DFT-HSE06 run on Al2UO6 (P-31m, no. 162) finished: theoretical direct band gap = 3.25 eV
Boltzmann equation in PET-MAD, on a structure that the potential relaxed and DFT didn't run on NaI (P6_3/mmc, no. 194), temperature: 250 finished: average phonon thermal conductivity at 250 K from Boltzmann transport with an ML potential = 1.34 W/(m K), phonon thermal conductivity in the direction of highest conductivity at 250 K from Boltzmann transport calculations with an ML potential = 1.42 W/(m K), κ_L along the lowest-κ direction at 250 K (MLIP, BTE) = 1.30 W/(m K), ratio of κ_L along the most conductive direction to that along the least conductive at 250 K (Boltzmann transport, ML interatomic potential) = 1.10, κ_L,avg (250 K, isotopically pure, BTE, MLIP) = 1.34 W/(m K), average fractional linewidth Γ/ω at T = 250 K from the phonon BTE with an ML potential = 6.8 %
r²SCAN+rVV10 run on LaAcI2Br4 (Pm, no. 6) finished: magnetic moment = 0.00 Bohr magnetons per atom
PBEsol, with the gap widened to HSE06's run on CsYO2 (R-3m, no. 166), carriers: electrons finished: ion-clamped dielectric constant (E_g increased to the HSE06 value) = 3.7, static dielectric constant ε_0 with a scissor correction to the HSE06 gap = 21.5
r²SCAN+rVV10 run on SnSb4Te7 (P-3m1, no. 164) finished: crystal density = 6.37 g/cm³, energy relative to competing phases = 0 meV atom⁻¹, cohesive energy per atom = 2.84 eV per atom
DD-r²SCANH with spin-orbit coupling run on alpha-Rh2O3 finished: theoretical bandgap energy = 1.68 eV [measured: band gap 1.4 eV (I)]
r²SCAN+rVV10 run on PbTe (P63/mmc) finished: average volume per atom = 34.5 Å^3/atom [measured: PbTe (Fm-3m): volume 33.60 Å³/atom (diffraction)]
DFT-HSE06 run on KAsO2 (Ama2) finished: enthalpy of formation = -1.49 eV per atom
a learned potential, on a structure that the potential relaxed and DFT didn't run on ScCuP2 (P21/m) finished: MLIP-relaxed volume (no DFT relaxation) = 14.89 Å^3/atom, E_f (MLIP energy and geometry, not DFT-relaxed) = -0.865 eV per atom, MLP-predicted formation energy with respect to competing phases for a structure relaxed by the MLP only, without DFT = 14 meV atom⁻¹
PBEsol+DMFT at 600 K, paramagnetic run on CrSI (P42/mmc), double counting: following, kelvin: 600 finished: DMFT spectral gap in the paramagnetic state = 0.6 eV, largest dynamically screened local magnetic moment along a single axis in the paramagnetic phase (DMFT) = 3.2 μ_B, maximum instantaneous local moment along a single axis (DMFT) = 3.37 μ_B
phonons alone in r²SCAN, at 300 K run on YCdGe (I4/mmm) finished: electron mean free path λ at room temperature (r2SCAN) = 14.2 nm
rev-vdW-DF2 run on K5Sn2Bi2H3 (P3m1) finished: magnetic moment = 0.00 Bohr magnetons per atom
r²SCAN+rVV10 run on YCu2O4 (I41/a) finished: average volume per atom = 10.7 Å^3/atom
r²SCAN+rVV10 run on BiSeI (Pnma, no. 62) finished: static k value = 23.5
DFT-r2SCAN run on ZrAlGe (I4/mmm, no. 139) finished: average volume per atom = 17.9 Å^3/atom
DFT-HSE06 run on KSi2N3 (P21/c) finished: theoretical direct band gap = 4.50 eV, crystal density = 3.21 g/cm³, energy relative to competing phases = 137 meV atom⁻¹
r²SCAN+rVV10 run on KYCdTe3 (Cmcm, no. 63) finished: enthalpy of formation = -1.26 eV per atom
DFT-r2SCAN run on NaMg4V3O12 (I-42d, no. 122) finished: crystal density = 3.41 g/cm³, energy relative to competing phases = -24 meV atom⁻¹, cohesive energy per atom = 5.60 eV per atom
r²SCAN with spin-orbit coupling run on Li2AgSb (F-43m, no. 216) finished: CBM spin splitting (r2SCAN) = 0.000 meV, r2SCAN spin splitting at the valence band maximum = 1 meV, r2SCAN valence-band split-off energy = 0.520 eV, linear spin-splitting coefficient at the conduction band minimum (r2SCAN) = 0.00 eV Å, valley splitting energy at the top of the valence band with the r2SCAN meta-GGA = 0.000 meV
r²SCAN+rVV10 run on BiThN (P4/nmm) finished: theoretical bandgap energy = 0.00 eV
optB86b-vdW run on KSnN (P6_3mc, no. 186) finished: enthalpy of formation = -0.17 eV per atom
DFT-r2SCAN run on Th2SnC6 (P-3m1, no. 164) finished: magnetic moment = 0.00 Bohr magnetons per atom
DFT-HSE06 run on SnSe (Ama2) finished: theoretical direct band gap = 1.37 eV [measured: SnSe (orthorhombic layered, Pnma): smallest direct gap 1.06 eV (single crystal, 300 K, spectroscopic ellipsometry)]
r²SCAN+rVV10 run on Li4Zn5Si3 (P3m1) finished: enthalpy of formation = -0.16 eV per atom
DFT-r2SCAN run on (H3O)PbI3 (R-3, no. 148) finished: crystal density = 4.35 g/cm³, energy relative to competing phases = 13 meV atom⁻¹, cohesive energy per atom = 2.76 eV per atom
DFT-r2SCAN run on Ba2Cd(BO3)2 (C2/m, no. 12) finished: m_e* = 0.48 m0
linear response in r²SCAN run on Hf2Cu (I4/mcm, no. 140) finished: electron-phonon coupling parameter λ_el-ph = 1.26
DFT-r2SCAN run on IrPd6Pt9P2 (Cm, no. 8) finished: bandwidth of hyperbolic dispersion = 0.00 eV, CIE 1976 a,b chroma = 4, CIELAB L* = 85, redness (a*) = 1, color coordinate b* = 4, lowest principal plasma energy = 2.35 eV
r²SCAN+rVV10 run on YBr2 (I4/mmm, no. 139) finished: lowest principal plasma energy = 0.58 eV, fraction of incident solar radiation absorbed by a flat surface = 72 %, −ε′/ε″ (633 nm) = 0.00, reflectance at 633 nm = 35 %, daylight transmission through a film of thickness 10 nm = 83 %
r²SCAN+U+rVV10 run on CsMnBr3 (P63/mmc) finished: largest local moment = 4.54 μ_B, μ_0M = 0.00 T, min(E_non-FM) − E_FM = -25 meV per magnetic atom [measured: ordered moment 3.3 μB (for Mn, extrapolated to 0 K, by neutron scattering)]
r²SCAN+rVV10 run on Rb3BiO4 (Pmn2_1, no. 31) finished: crystal density = 4.36 g/cm³, energy relative to competing phases = 70 meV atom⁻¹, cohesive energy per atom = 3.44 eV per atom
r²SCAN, static, by perturbation theory run on KTiO(BO3) (P3) finished: static powder SHG coefficient = 12.13 pm/V, static-limit second-order nonlinear coefficient d for identical polarisations at the optimum orientation = 21.74 pm/V